First-principles data

Pb2SSe (R-3m, #166) by SCAN (remark: doubtful: it includes the strain energy of another functional's geometry) -> formation energy per atom -0.57 eV per atom
manganese aluminum germanide, (100)-cut slab, about 8 Å thick, with Hf for the outermost Mn by optB86b-vdW -> vacuum work function 3.70 eV
TiCoBi (F-43m), (110) surface, 8.4 Å film by r2SCAN meta-GGA -> electron affinity 3.91 eV
germanium dioxide (P63/mmc, #194) by rigid-ion Morse (force field) -> mean atomic volume 20.8 Å³ per atom; vs experiment: GeO2 (P42/mnm): volume = 9.21 Å³/atom (diffraction)
ZnHgSeTe (11-20) (P3m1, #156), 6.5 Å film by LAK -> electron affinity 4.01 eV
SbAsI6 (R3, #146), 2D slab, 2 layers by r2SCAN+rVV10 (remark: doubtful) -> VBM depth below vacuum 6.16 eV
Ge2AsP, 2D slab by rSCAN (remark: doubtful) -> electron affinity 3.88 eV
RuHfBa2O6 (P4/mmm, #123), F_O (next to 2 Ru), 8.33% F by r2SCAN meta-GGA (remark: not the ground state) -> lattice parameter a 4.123 Å, c 8.187 Å, average distance from the dopant site to its 2 nearest neighbors 2.191 Å, atomic volume change ΔΩ/Ω_0 1.480 %
Ge2InSbTe5 (P3m1, #156) by SCAN -> electronic density of states near the Fermi level (within about 0.4 eV) 0.296 states/eV per atom
In4Se3S (Pm, #6) by MACE-MPA-0+D3(BJ) (machine-learned potential) -> mean atomic volume 29.4 Å³ per atom
Al2CoRu (110) (P4/mmm, #123), 10.3 Å film by DFT (PBEsol) -> vacuum work function 4.89 eV
α-ThSi2-type lanthanum disilicide (100), 6.5 Å film by DFT-LDA -> vacuum work function 3.80 eV
GeSiO4 (001) (P21/c, #14), 4.7 Å film by DFT (PBE) -> theoretical E_g^dir 1.477 eV
ZnSnSb2 (I-42d) by r2SCAN meta-GGA -> mean atomic volume 31.6 Å³ per atom
Ga2RbCsS4 (100) (C2, #5), 10.6 Å film by DFT (PBE) -> theoretical E_g^dir 2.470 eV
NiCrTe2 (010) (Imm2, #44), 17.1 Å film by DFT (PBEsol) -> vacuum work function 4.48 eV
InAl (P4/mmm, #123) by DFT (PBE) -> electronic density of states near the Fermi level (within about 0.4 eV) 0.443 states/eV per atom, isotropically averaged Drude plasma energy 11.59 eV, unscreened plasma energy in the basal plane 11.14 eV, ω_p ∥ c 12.45 eV, orientationally averaged ρλ figure of merit 5.983 10⁻¹⁶ Ω m², bulk resistivity × MFP, basal plane 6.444 10⁻¹⁶ Ω m²
LaScTe (P4/nmm), (100) surface, 6.7 Å film by DFT (PBE) -> electronic density of states near the Fermi level (within about 0.2 eV) 1.337 states/eV per atom
chromium trioxide (Ama2, #40), N_O (site 1 of 3), 16.7% N by optB88-vdW -> theoretical widest DOS gap near the Fermi level E_F 0.875 eV, theoretical energy gap between occupied and unoccupied states 0.276 eV; vs experiment: undoped CrO3 (Ama2): optical gap = 2.0 eV (crystalline)
CdGeCl6 (R3), sheet, 2 layers by PBE+D3(BJ) -> average nearest-neighbor distance 2.369 Å, height difference Δz between the highest and lowest atoms 8.572 Å, mean interlayer spacing ⟨d⟩ 5.814 Å
InKP2S7 (C2, #5), V_S^{×} (site 4 of 4), 33-atom cell, from the pure elements by r2SCAN meta-GGA (remark: doubtful: it includes the strain energy of another functional's geometry) -> energy of formation 0.93 eV
diamond (carbon) by DFT-LDA -> mean atomic volume 5.5 Å³ per atom; vs experiment: volume = 5.67 Å³/atom (293 K, diffraction)
MoWS2Se2 (P-6m2, #187), Se_S^{×}, 24-atom cell by DFT (PBEsol) -> theoretical widest DOS gap near the Fermi level E_F 0.656 eV, theoretical energy gap between occupied and unoccupied states 0.656 eV; vs experiment: MoWS2Se2 (alloy, P63/mmc): optical gap = 1.74 eV (nanostructure, UV-Vis absorbance)
SnSi4Ge5 (I-4), neutral Ge vacancy (next to 4 Si), 40-atom cell, from the pure elements by PET-OMAD-S (machine-learned potential) -> energy of formation 2.91 eV